First-principles data

compound; space group; case; functional; remark; result; experiment
trigonal Al1 As3 Ga2; P3m1, trigonal; -; r²SCAN; -; computed smallest direct gap 1.249 eV; -
orthorhombic Au1 Ga2 Zn2; Ccc2, orthorhombic; -; PBE+D3; doubtful: the k-mesh, or the interpolation on it, may be too coarse; density of states within about 0.2 eV of the Fermi level 0.308 states/eV per atom; -
trigonal Mo1 Te4 Ti1; P-3m1, trigonal; -; rev-vdW-DF2; -; "density 6.971 g/cm³; mean distance to the nearest neighbour 2.758 Å; lattice constant a 3.656 Å; lattice constant c 13.46 Å; mean distance from the Mo site to its 6 nearest neighbours 2.763 Å"; -
trigonal As2 Ga1 In2 P1; P3m1, trigonal; uniaxially strained by +3% along [0001], zero transverse strain; GGA-PBEsol; -; "energy relative to the unstrained cell 8.285 meV/atom; uniaxial stress, positive in tension 3.474 GPa"; -
hexagonal Gd3 Sb5 Ti1; P63/mcm, hexagonal; -; PBE+U; -; volume 26.0 Å³ per atom; -
BaSb2; P6/mmm; -; r2SCAN+D3(BJ); -; volume 36.0 Å³ per atom; BaSb2 (P21/m): volume 34.73 Å³/atom (293 K, diffraction)
NaCl-type magnesium selenide; -; -; GGA-PBEsol; -; computed smallest direct gap 2.511 eV; MgSe (zinc blende, F-43m): band gap 4.05 eV (300 K)
InVSe4; P21/c; +0.5% uniaxial strain along [010]; GGA-PBEsol; -; "density of states within about 0.4 eV of the Fermi level 0.531 states/eV per atom; spin polarisation near the Fermi level 13.85 %; largest spin moment on one atom 1.472 μB; energy relative to the unstrained cell 0.181 meV/atom; uniaxial stress, positive in tension 0.577 GPa"; -
Bi1 Sb1 Sn1 Te4; -; two-dimensional structure; HSE06@PBE; -; ionization potential 5.19 eV; -
orthorhombic La3 Nb1 O7; Cmcm, orthorhombic; under uniaxial strain of +1.2% in the [100] direction; TPSS; -; computed band gap 3.09 eV; unstrained La3 Nb1 O7 (phase not stated): band gap 3.9 eV (powder)
Co3NiSi8; Cmmm; -; r²SCAN; -; density of states within about 0.4 eV of the Fermi level 0.241 states/eV per atom; -
orthorhombic Mo1 O12 W3; Amm2, orthorhombic; -; GGA-PBEsol; -; computed band gap 0.33 eV; -
cubic In1 Sc1 Sn2; Fm-3m, cubic; -; GGA-PBE; -; density of states within about 0.2 eV of the Fermi level 1.083 states/eV per atom; -
trigonal C1 Ge2 Si1; P3m1, trigonal; ε_biax = +3% in the (0001) plane; LDA; doubtful; density of states within about 0.2 eV of the Fermi level 0.128 states/eV per atom; -
tetragonal perovskite BTO; -; ε_biax = -1.2% in the (001) plane; GGA-PBE; without LO-TO splitting; highest zone-center phonon frequency 606 cm⁻¹; unstrained BaTiO3 (P4mm): highest zone-centre phonon 515 cm⁻¹ (single crystal, Raman)
tetragonal H2 K1 Li1 S2; P-4m2, tetragonal; under an applied pressure of 12 GPa; GGA-PBEsol; without LO-TO splitting; highest zone-center phonon frequency 2393 cm⁻¹; -
orthorhombic N2 O1 Sb1 Ta1; Fmmm, orthorhombic; -; GGA-PBEsol; -; formation energy -0.87 eV per atom; -
trigonal Ba3 O9 Sn2 Zr1; P-3m1, trigonal; -; GGA-PBEsol; -; "density 6.869 g/cm³; mean distance to the nearest neighbour 2.239 Å; lattice constant a 5.863 Å; lattice constant c 7.183 Å; mean distance from the Zr site to its 6 nearest neighbours 2.079 Å"; -
trigonal Al1 Ga1 N2; P3m1, trigonal; ε_biax = +0.5% in the (0001) plane; GGA-PBEsol; -; strain normal to the (0001) plane -0.256 %; -
In2AlGaS6; Cm; -; HSE06@PBE; -; computed band gap 2.04 eV; -
pyrochlore cadmium pyroantimonate; -; -; HSE06@PBE; -; computed band gap 2.13 eV; -
orthorhombic Ga6 In1 Sb7; Imm2, orthorhombic; under uniaxial strain of +0.75% in the [010] direction; MACE-MPA-0 (machine-learned potential); -; volume 30.8 Å³ per atom; -
orthorhombic Fe1 Ni7; Cmmm, orthorhombic; -; PET-OMat-S (machine-learned potential); -; "shear modulus (Hill average) 96.11 GPa; Young's modulus (Hill average) 245.4 GPa"; -
trigonal Co1 Pd1; P3m1, trigonal; under uniaxial strain of +1.5% in the [1-100] direction; EAM (force field); -; "energy relative to the unstrained cell 1.531 meV/atom; uniaxial stress, positive in tension 2.474 GPa"; -